DFT results

* rhombohedral Al2NP (11-20) [R3m, rhombohedral], film 3.4 angstroms in thickness: HSE06 hybrid DFT calculated bandgap energy 3.56 eV
* scheelite HfGeO4 (0 0 1), film 10.6 angstroms in thickness: DFT (PBE) surface energy 0.93 J m⁻²
* tetragonal Ga2Al3PAs4 [I-4m2, tetragonal]: PET-MAD-S 1.6 (machine-learned potential) enthalpy of formation -0.57 eV per atom
* FeB-type TiSi [Pnma], Nb substituting for Ti, 25% Nb: DFT (PBEsol) (remark: doubtful: the average over energy may be far from the value at the Fermi level itself, and can even change the other way) density of states within about 0.4 eV of the Fermi energy 0.469 states/eV per atom
* tetragonal platinum palladium silicide (PtPdSi) [I-4m2, tetragonal], neutral point defect Pt_Si, 24 atoms per supercell: DFT (PBEsol) density of states within about 0.4 eV of the Fermi energy 0.416 states/eV per atom
* monoclinic Al8Te2Se3S3 [Cm, monoclinic], 2D sheet, 1L nanosheet: rev-vdW-DF2 (remark: doubtful) E_vac − E_CBM 4.00 eV
* tetragonal tin cadmium fluoride (SnCd2F6) [I4/mmm, tetragonal], (1 0 0)-oriented surface, film 7.9 angstroms in thickness: HSE06@PBE E_vac − E_VBM 6.50 eV
* Pb3HgSeTe3 [Amm2], (010) surface, 18.2 Å film: rSCAN E_vac − E_VBM 4.79 eV
* VRuN [I-4m2]: r2SCAN meta-GGA density of states within about 0.2 eV of the Fermi energy 0.796 states/eV per atom
* α-quartz BeF2 (0001) [P3_121, trigonal], film 5.2 angstroms in thickness: HSE06@PBE E_vac − E_CBM 1.91 eV
* tetragonal HfO2 (1 0 0), film 3.6 angstroms in thickness: rev-vdW-DF2 E_vac − E_CBM 2.52 eV; vs lab value: HfO2 (phase not stated): electron affinity = 2.7 eV
* TiCoSi [P-62m], (10-10) surface, 5.2 Å film: CHGNet 0.3.0 (machine-learned potential) surface energy 1.94 J m⁻²
* orthorhombic In2O2ClBr [Pmm2, orthorhombic], 2D sheet, 1L nanosheet: HSE06@PBE calculated bandgap energy 3.41 eV
* cubic Mg3SbAsP4 [P-43m, cubic]: WC calculated bandgap energy 0.00 eV
* alpha-Sn [Fd-3m], (110) surface, 4.7 Å film, hydrogen-capped: r2SCAN meta-GGA E_vac − E_VBM 5.11 eV
* LiF [Fm-3m]: SevenNet-0+D3(BJ) (machine-learned potential) enthalpy of formation -3.00 eV per atom; vs lab value: formation enthalpy = -616 kJ/mol (298 K)
* hexagonal Rb3Sb (0001) [P6_3/mmc, hexagonal], film 16.7 angstroms in thickness: revPBE+D3(BJ) calculated smallest valence-to-conduction band gap at the same k-point 0.517 eV; vs lab value: bulk Rb3Sb (β, Fm-3m): band gap = 1.0 eV
* Ca3GeO [Imma]: HSEsol calculated bandgap energy 0.65 eV; vs lab value: band gap = 0.8 eV (powder, diffuse reflectance)
* FeB [Cmcm], (001) surface, 5.9 Å film: r2SCAN meta-GGA density of states within about 0.2 eV of the Fermi energy 0.480 states/eV per atom, spin polarization near EF -49.89 %, highest spin moment of any atom 2.059 μ_B
* trigonal TiSnS3Se [P3m1, trigonal]: HSE06 hybrid DFT calculated widest band gap in the vicinity of the Fermi level 0.680 eV, calculated energy gap between occupied and unoccupied states 0.680 eV
* GaAl2P2N [Imm2], (100) surface, 5.4 Å film: PET-OMAD-S (machine-learned potential) surface energy 1.13 J m⁻²
* cubic intermetallic Ta2MoCo (1 1 0) [Fm-3m, cubic], film 6.7 angstroms in thickness: DFT (PBE) average nearest-neighbour interatomic distance 2.652 Å, extent of the slab's atomic coordinates along the surface normal 4.398 Å, shortest interatomic distance d_min 2.591 Å
* monoclinic Ga2Al2N3Sb [Pm, monoclinic], neutral point defect Sb_Ga (next to 1 N), 32-atom simulation cell, with respect to the elemental phases: r2SCAN meta-GGA defect formation energy 1.07 eV
* trigonal tin platinum sulfide (SnPt2S6) [P-31m, trigonal]: PET-MAD-S 1.6+D3(BJ) (machine-learned potential) mean atomic volume 20.4 Å3/atom